crystal  symmetry  system  theory  remark  result  lab value
K<sub>4</sub>CdAs<sub>2</sub>  R-3m  under 6 GPa pressure  r2SCAN  -  volume 31 Å³/atom  K4CdAs2 (R-3m) at ambient pressure: volume = 38.42 Å³/atom (diffraction)
KH<sub>2</sub>N  P2<sub>1</sub>/m  -  r²SCAN+D4  -  formation energy per atom -0.4 eV/atom  formation enthalpy = -128.9 kJ/mol (single crystal, 298 K)
Al<sub>2</sub>CTe  P-4m2  -  r2SCAN  -  formation energy per atom -0.2 eV/atom  -
HfTiNbC3  I4mm  -  LDA  -  volume 11 Å³/atom  -
B<sub>3</sub>PAsSb  Imm2  -  PBEsol  without LO-TO splitting  highest Γ-point phonon frequency 722 cm-1  -
YLiSTe  R-3m  -  BEEF-vdW  -  volume 25 Å³/atom  -
Zr<sub>2</sub>AuAg  P4/mmm  -  HISS  -  calculated energy gap 0.0 eV  -
In<sub>5</sub>SnBiSb<sub>2</sub>Te  P1  -  PBEsol  -  bulk modulus 38 GPa  -
ordered HfSi<sub>1.5</sub>Ge<sub>0.5</sub>C<sub>2</sub>  R3m  under 6 GPa pressure  r2SCAN  -  volume 14 Å³/atom  -
TiMoSi<sub>4</sub>C<sub>6</sub>  Pmm2  -  MACE-MPA-0 (machine-learned potential)  -  bulk modulus 187 GPa  -
Sc<sub>6</sub>Al<sub>2</sub>NO  Fm-3m  -  r2SCAN  -  ρ 3.478 g/cc; average nearest-neighbor distance 2.364 Å; unit-cell parameter a 8.774 Å; mean N-site bond distance (CN = 6) 2.175 Å  -
Cu<sub>2</sub>HgSnSeSTe<sub>2</sub>  P1  -  HSE06  -  formation energy per atom -0.3 eV/atom  -
Ti<sub>2</sub>TaW<sub>3</sub>  Cmmm  -  EAM (force field)  without LO-TO splitting  highest Γ-point phonon frequency 278 cm-1  -
Sn<sub>3</sub>Se<sub>4</sub>Te<sub>2</sub>  P-3m1  +1.6% axial strain along [11-20] at fixed cross-section  HSE06+D3(BJ)  -  strain energy 1.832 meV/atom; uniaxial stress σ (positive in tension) 1.506 GPa  -
ordered Sn<sub>0.25</sub>Ge<sub>0.5</sub>Si<sub>0.25</sub>Te<sub>2</sub>  P-4  -  r²SCAN+D3(BJ)-ATM  -  min. optical phonon freq. at Γ (imag. as negative) 28.54 cm-1  -
TiAg<sub>2</sub>In  F-43m  lattice parameters set to ZrAg<sub>2</sub>In values  PBEsol  -  N(E) within ~0.2 eV of E<sub>F</sub> 0.699 states/eV per atom; avg. Fermi velocity v<sub>F</sub> 2.945 10⁵ m/s; direction-averaged Drude plasma frequency 3.448 eV; ρ × λ (directional average) 14.29 10⁻¹⁶ Ω m²  -
TiWTaC<sub>3</sub>  Imm2  -  r2SCAN  -  N(E) within ~0.2 eV of E<sub>F</sub> 0.337 states/eV per atom; direction-averaged Drude plasma frequency 6.632 eV; ρ × λ (directional average) 8.254 10⁻¹⁶ Ω m²  -
TlAgSe  P4/nmm  -  PBEsol  doubtful  average high-frequency dielectric constant 18.54; long-wavelength index of refraction (isotropic average) 4.305  -
YScSb2O8  I-4m2  -  HSE06  -  volume 14 Å³/atom  -
Sr<sub>2</sub>ScNbO<sub>6</sub>  Fm-3m  -  vdW-DF2  -  formation energy per atom -3.5 eV/atom  -
Hg<sub>2</sub>OTe  I-42d  -  r2SCAN  -  volume 25 Å³/atom  -
Ag<sub>2</sub>ZnPbTe<sub>4</sub>  I-42m  under 2 GPa pressure  PBEsol  -  min. optical phonon freq. at Γ (imag. as negative) 25.41 cm-1  -
RbSnAs  R3m  lattice parameters set to KSnAs values  PBEsol0  -  calculated energy gap 1.5 eV  -
Ba2HfZrO6  Fm-3m  -1% biaxial strain in the (001) plane  MACE-MPA-0+D3(BJ) (machine-learned potential)  -  volume 15 Å³/atom  -